NaBiS2 (P4/mmm), at 1 GPa; DFT-LDA; volume per atom 21.7 Å3/atom
Sn2SiC (R3m); r2SCAN+rVV10; volume per atom 19.9 Å3/atom
ZnCdTe2 (P-4m2), -3% (001) biaxial strain; DFT (PBE); volume per atom 31.9 Å3/atom
tetragonal BaTiO3 (P4mm), at 4 GPa; optB88-vdW; volume per atom 12.9 Å3/atom [measured: BaTiO3 (P4mm) at ambient pressure: volume = 12.86 Å³/atom (diffraction)]
AlGaInP3 (P3m1), +3% (0001) biaxial strain; GFN1-xTB (tight binding); volume per atom 24.1 Å3/atom
ZrSr2O4 (Pbam); DFT (PBE); volume per atom 15.3 Å3/atom
TaNbO5 (Pmm2), +1% biaxial strain in the (001) plane; SevenNet-l3i5+D3(BJ) (machine-learned potential); volume per atom 12.9 Å3/atom
niobium tin carbide MAX phase (P6_3/mmc); DFT (PBEsol); volume per atom 15.5 Å3/atom
PtZrSe4 (P2/m); rev-vdW-DF2; volume per atom 23.1 Å3/atom
Y3TiO6 (P-62m), +0.75% biaxial strain in the (0001) plane; MACE-MPA-0 (machine-learned potential); volume per atom 17.8 Å3/atom
Ta2LiAgO6 (Cmmm); MACE-MPA-0+D3(BJ) (machine-learned potential); volume per atom 12.0 Å3/atom
Sb8Se3Te (P3m1), -1.2% (0001) biaxial strain; DFT (PBE); volume per atom 29.6 Å3/atom
layered hexagonal aluminum nitride; rSCAN; volume per atom 9.7 Å3/atom [measured: AlN (P63mc): volume = 10.43 Å³/atom (diffraction)]
antimony arsenide (Pm-3m); DFT (PBE); volume per atom 23.0 Å3/atom [measured: SbAs (R-3m): volume = 25.35 Å³/atom (diffraction)]
HZO (Pc), -0.5% (001) biaxial strain; PET-OMat-S (machine-learned potential); volume per atom 11.3 Å3/atom
SrFCl (P4/nmm); DFT (PBE); volume per atom 20.4 Å3/atom [measured: volume = 19.74 Å³/atom (diffraction)]
VMo2WS8 (Pmm2), +4.5% (001) biaxial strain; PBE+D3(BJ); volume per atom 18.3 Å3/atom
B27 titanium monosilicide; r2SCAN meta-GGA; volume per atom 14.8 Å3/atom
VNaPO5 (C2/c), ferromagnetic; AM05; volume per atom 10.9 Å3/atom [measured: VNaPO5 (P21/c): volume = 11.10 Å³/atom (293 K, diffraction)]
SnIn3Ag3Sb (Pmm2), under uniaxial strain of -2.4% in the [010] direction; MACE-MPA-0 (machine-learned potential); volume per atom 24.4 Å3/atom
Al2Hf3Ba3As2 (P-4m2); DFT (PBE); volume per atom 36.6 Å3/atom
CdSn2O3 (P4/nmm); DFT-LDA; volume per atom 17.7 Å3/atom
scandium aluminate (R3c); DFT (PBE); volume per atom 10.0 Å3/atom [measured: ScAlO3 (Pnma): volume = 9.30 Å³/atom (293 K, diffraction)]
Hf3GeO8 (P-43m); DFT (PBE); volume per atom 10.8 Å3/atom